Calculated properties

We ran r2SCAN on barium palladium antimonide (BaPd5Sb2) [No. 71] and found that its computed bandgap is 0.00 eV.
When ordered Mg0.5Zn0.5Se [No. 31] is calculated with HSEsol, the volume per atom is 24.1 Å3/atom.
When the (012) facet of Ba-Mg-Tl compound Ba3MgTl [No. 26] is calculated with r2SCAN+rVV10, the surface energy σ is 0.49 J/m^2.
We ran HSE06 on KDyZnO3 [Cmcm] and found that its density ρ is 5.29 g/cm³ and its decomposition energy ΔE_d (compound minus competing phases) is 104 meV/atom.
We ran HSE06 on lanthanum tungsten nitride (LaWN3) [No. 15] and found that its computed minimum direct band gap is 3.44 eV. Experimentally, LaWN3 (R3c) has a smallest direct gap of 2.2 eV (powder).
We ran the study of adsorption in BEEF-vdW (on RPBE's structures) on the monoclinic Nb6C5 (131) surface [No. 12] and found that its standard deviation of the hydrogen adsorption energy over the BEEF-vdW ensemble is 0.09 eV, its BEEF-vdW uncertainty in the adsorption energy of OH is 0.27 eV and its σ_BEEF-vdW(ΔE_ads(H) − ΔE_ads(OH)) is 0.21 eV.
When indium gallium aluminum oxide (InGaAl2O6) [No. 33] is calculated with r2SCAN, the bulk modulus K is 140 GPa.
We ran r2SCAN on the (10-14) facet of radium indium oxide (Ra3In4O9) [No. 166] and found that its surface energy σ is 1.04 J/m^2.
When cobalt gallium germanide (Co2Ga2Ge) [No. 164] is calculated with r2SCAN, the formation energy from the elements is -0.15 eV per atom.
When the Hg-Tl compound Hg5Tl7 [No. 12] is calculated with r2SCAN+rVV10, the formation energy from the elements is -0.01 eV per atom.
We ran r2SCAN on Ag16Ge7RuO24 [No. 1] and found that its bulk modulus K is 84 GPa.
When tantalum gallium silicide (Ta3GaSi) [No. 26] is calculated with r2SCAN, the G is 130 GPa and the E is 324 GPa.
When cobalt phosphide (Co2P) [No. 62] (spin-unpolarized) is calculated with r2SCAN, the density ρ is 7.98 g/cm³, the atomisation energy per atom is 4.64 eV per atom and the Fermi-level density of states is 1.02 per eV per atom. Experimentally, Co2P (Pnma) has a density of 7.55 g/cm³ (X-ray).
When the (103) facet of Li-La-Bi compound LiLaBi2 [No. 129] is calculated with r2SCAN, the surface energy σ is 0.68 J/m^2.
When Sc5GaS4 [I4/m] is calculated with r2SCAN, the elongation of the crystal's equilibrium form is 1, the Wulff shape flatness is 1.01, the average surface energy γ_avg of the Wulff particle is 0.734 J/m^2, the formation energy E_f of 5 nm NPs is -1.703 eV per atom and the Wadell sphericity of the Wulff polyhedron is 0.82.
When holmium cobalt tin carbide (Ho2Co2SnC) [No. 71] is calculated with r2SCAN, the formation energy from the elements is -0.39 eV per atom.